Computed values

formula, space group, case, theory, remark, result, measured
Ba3MnNb2O9, P-3m1, "neutral Nb vacancy, 30-atom cell", vdW-DF2, -, calculated widest gap in the density of states around E_F 1.079 eV; calculated energy gap between occupied and unoccupied states 0.000 eV, -
stannite-type Cu2HgSnSe4, -, "Be substituting for Sn, 1 in every 4 substituted", DFT-HSE06, "doubtful: the moment doesn't fit the electron count, so bands are partly filled on this k-mesh", calculated widest gap in the density of states around E_F 0.345 eV; calculated energy gap between occupied and unoccupied states 0.000 eV; total magnetization of the cell 1.25 μ_B; highest spin magnetic moment among all atomic sites 0.066 μ_B, "undoped Cu2HgSnSe4 (tetragonal, I-42m): band gap 0.17 eV"
tetragonal SrHfO3, -, -, CAM-B3LYP, -, calculated widest gap in the density of states around E_F 8.928 eV; calculated energy gap between occupied and unoccupied states 8.928 eV, "SrHfO3 (cubic perovskite, Pm-3m): band gap 6.1 eV"
Zn2SiO4-V, Imma, "Se substituting for O (site 1 of 4), 1 in 16", DFT (LDA), -, calculated widest gap in the density of states around E_F 1.098 eV; calculated energy gap between occupied and unoccupied states 1.098 eV, "undoped Zn2SiO4 (willemite, R-3): band gap 5.4 eV"
HfTiGe2O8, Imm2, -, r²SCAN+D3(BJ), -, calculated widest gap in the density of states around E_F 2.153 eV; calculated energy gap between occupied and unoccupied states 2.153 eV, -
InAl2N3, R3, "neutral Al antisite on the In site (site 2 of 2), 24-atom supercell", DD-PBE0, -, calculated widest gap in the density of states around E_F 3.574 eV; calculated energy gap between occupied and unoccupied states 3.574 eV, -
tetragonal AgInS2, -, "vanadium substituting for In, 1 in every 10 substituted", r²SCAN+rVV10, -, calculated widest gap in the density of states around E_F 0.650 eV; calculated energy gap between occupied and unoccupied states 0.650 eV, undoped AgInS2 (I-42d): band gap 1.87 eV (300 K)
InGa2Al4N7, R3m, "neutral Al vacancy (site 4 of 4), 42-atom supercell", DFT-PBEsol, "doubtful: the moment doesn't fit the electron count, so bands are partly filled on this k-mesh", calculated widest gap in the density of states around E_F 0.707 eV; calculated energy gap between occupied and unoccupied states 0.000 eV, -
Mg6TiO8, Fm-3m, -, DFT-HSE06, -, calculated widest gap in the density of states around E_F 5.546 eV; calculated energy gap between occupied and unoccupied states 5.546 eV, -
In2GaAlN4, Amm2, -, DFT-HSE06, -, calculated widest gap in the density of states around E_F 1.844 eV; calculated energy gap between occupied and unoccupied states 1.844 eV, -
AlAs, P4_2/mnm, -, N12-SX, -, calculated widest gap in the density of states around E_F 2.291 eV; calculated energy gap between occupied and unoccupied states 2.291 eV, AlAs (F-43m): band gap 2.16 eV
Cd5CuZnSTe6, P1, middle dopant pair, DFT-HSE06, -, calculated widest gap in the density of states around E_F 1.276 eV; calculated energy gap between occupied and unoccupied states 0.000 eV, -
KBrF4, I4/mcm, "Na substituting for K, 1 in every 4 substituted", r²SCAN+D4, -, calculated widest gap in the density of states around E_F 3.730 eV; calculated energy gap between occupied and unoccupied states 3.730 eV, -
Cu2InGaO4, P-3m1, "neutral Cu vacancy, 32-atom supercell", DFT-PBEsol, -, calculated widest gap in the density of states around E_F 0.928 eV; calculated energy gap between occupied and unoccupied states 0.000 eV, -
K2ScTlI6, R3, "neutral I vacancy (site 2 of 2), 30-atom supercell", DFT-PBEsol, -, calculated widest gap in the density of states around E_F 2.373 eV; calculated energy gap between occupied and unoccupied states 0.000 eV, -
PdSnS4, P2/m, -, HSE06+D3(BJ), -, calculated widest gap in the density of states around E_F 0.621 eV; calculated energy gap between occupied and unoccupied states 0.621 eV, -